Simulation summary

TaNb2CN2 (Immm) by DFT-PBEsol → enthalpy of formation -1.02 eV/atom
La2TiFeO6 (P4/mmm) by DFT-PBEsol → density of states within about 0.2 eV of the Fermi energy 0.401 states/eV per atom, spin polarization near EF -59.80 %, largest on-site spin moment 1.364 μ_B
hexagonal VPbS2 (P63/mmc) by DFT-PBEsol → mean atomic volume 19.5 Å3/atom
trigonal Cu2GaScO4 (P-3m1), +5.4% shear strain between [11-20] and [0001] by DFT-PBEsol → E_strained − E_unstrained 2.503 meV atom⁻¹, shear stress τ 1.281 GPa
Sr4Mn3P5 (Amm2) by DFT-PBE → enthalpy of formation -0.57 eV/atom
rhombohedral BaGeF6 (R-3m), +0.8% biaxial strain in the (0001) plane by DFT-PBE → mean atomic volume 14.8 Å3/atom; vs expt.: unstrained BaGeF6 (R-3m): volume = 13.63 Å³/atom (diffraction)
hcp Mg (P63/mmc), at 8 GPa by SCAN (remark: doubtful) → average Fermi velocity 9.023 10⁵ m/s
trigonal CdZnSeTe (P3m1), -4.5% uniaxial strain along [1-100], other dimensions held by DFT-PBE (remark: without LO-TO splitting) → maximum zone-center phonon frequency (no LO-TO splitting) 206 cm-1
zinc-blende AlP (F-43m) by DFT-PBE → computed band gap 1.59 eV; vs expt.: band gap = 2.45 eV (300 K, indirect)
tetragonal NaNbO2S (P4/mmm), at 5 GPa by DFT-PBEsol (remark: doubtful) → orientationally averaged effective hole mass (harmonic average) 0.392 m_e
monoclinic Cs3Rb5O4 (Cm), Cm order with 58% unlike pairs by DFT (r2SCAN) (remark: doubtful: it includes the strain energy of another functional's geometry) → enthalpy of formation -1.08 eV/atom
orthorhombic Hf2ZrGeO8 (Pmm2) by DFT-PBE → mean atomic volume 11.2 Å3/atom
B4 MgO, +1.6% uniaxial strain along [11-20] by rigid-ion Morse (force field) → mean atomic volume 12.0 Å3/atom; vs expt.: unstrained MgO (Fm-3m): volume = 9.34 Å³/atom (300 K, diffraction)
trigonal Al4As3P (P3m1) by DFT-PBEsol → orientationally averaged effective hole mass (harmonic average) 0.308 m_e, arithmetic mean of the Voigt and Reuss shear moduli 39.39 GPa, Young's modulus E in the Hill approximation 100.7 GPa, C11 134.0 GPa, C12 53.06 GPa
cubic Ba2AgSb (Fm-3m) by DFT-PBEsol → computed direct band gap 0.581 eV
orthorhombic AgCuS (Cmcm), -1.5% biaxial strain in the (001) plane by DFT-PBE → computed band gap 0.20 eV; vs expt.: unstrained AgCuS (room-temperature orthorhombic (beta), Cmc21): band gap = 1.25 eV (powder, 300 K, diffuse reflectance)
monoclinic In4AsP3 (Cc) by GFN1-xTB (tight binding) → K0 64 GPa
tetragonal Ba3HfZr2O9 (P4/mmm) by SevenNet-0+D3(BJ) (machine-learned potential) → K0 162 GPa
monoclinic GeO2 (C2/c) by DFT-PBEsol → mean atomic volume 15.6 Å3/atom; vs expt.: GeO2 (P42/mnm): volume = 9.26 Å³/atom (diffraction)
antiperovskite Co4N, +1.6% uniaxial strain along [111] by SevenNet-l3i5 (machine-learned potential) → E_strained − E_unstrained 1.027 meV atom⁻¹, uniaxial stress σ (positive in tension) 1.991 GPa
NbMoS4 (P-6m2), -0.5% uniaxial strain along [1-100] by DFT-PBEsol → density of states within about 0.2 eV of the Fermi energy 0.425 states/eV per atom
tetragonal In4AlSb5 (I-4) by SevenNet-0 (machine-learned potential) → mean atomic volume 35.3 Å3/atom
zinc-blende CdTe (F-43m) by GW (G0W0 from PBEsol) → computed direct band gap 1.133 eV; vs expt.: band gap = 1.45 eV (cubic)
tetragonal Sr2TiCoO6 (P4/mmm), +4.5% uniaxial strain along [001] by DFT-PBEsol (remark: doubtful) → E_strained − E_unstrained 13.22 meV atom⁻¹